Compound; Symmetry; Case; Functional; Remark; Result; lab value
Al2 Y3 Zn9; #12; neutral Zn vacancy (VZn) (8-fold site), 28 atoms per supercell; hybrid DFT (HSE06); -; density of states within about 0.4 eV of the Fermi level 0.418 states/eV per atom; -
Ni1 Pd1 Sb1(110) surface; #216; 8.3 Å thick film; r2SCAN+rVV10; -; surface energy 1.42 J/m²; -
Cd2 Mg1 Te3(110) surface; #36; 4.5 Å thick film; DFT (PBEsol); -; surface energy 0.25 J/m²; -
Fe5Mn2Ni5; C2/m; -; PBEsol+DMFT; -; calculated band gap 0.00 eV; -
Ba1 Lu2 O4; #227; -; SCAN+rVV10; doubtful: it includes the strain energy of another functional's geometry; energy of formation -3.62 eV per atom; -
hafnium oxide; #31; -; DFT (r2SCAN); -; volume 11.0 Å³ per atom; HfO2 (P21/c): volume 11.53 Å³/atom (diffraction)
Hf1 Se4 Te1; #10; 2D form, number of layers: 3; r2SCAN+D3(BJ); -; mean electron mass 0.17 electron masses; -
NaSrBO3; C2/m; -; DFT (PBEsol); -; bulk modulus 79 GPa; -
Rb1 Sc1 Te2; #194; -; r2SCAN+D3(BJ); -; hole mass (harmonic mean over directions) 0.360 m_e; -
Cu1 In3 La3 Rh2(10-10) surface; #189; 6.5 Å thick film; HSEsol; doubtful: it includes the strain energy of another functional's geometry; surface energy 1.17 J/m²; -
Au2 Sn1(100) surface; #139; 13.0 Å thick film; hybrid DFT (HSE06); doubtful: it includes the strain energy of another functional's geometry; surface energy 0.68 J/m²; -
NbCoTe2; Cmce; sheet, 1 layer; r2SCAN+D3(BJ); -; density of states within about 0.2 eV of the Fermi level 0.686 states/eV per atom; -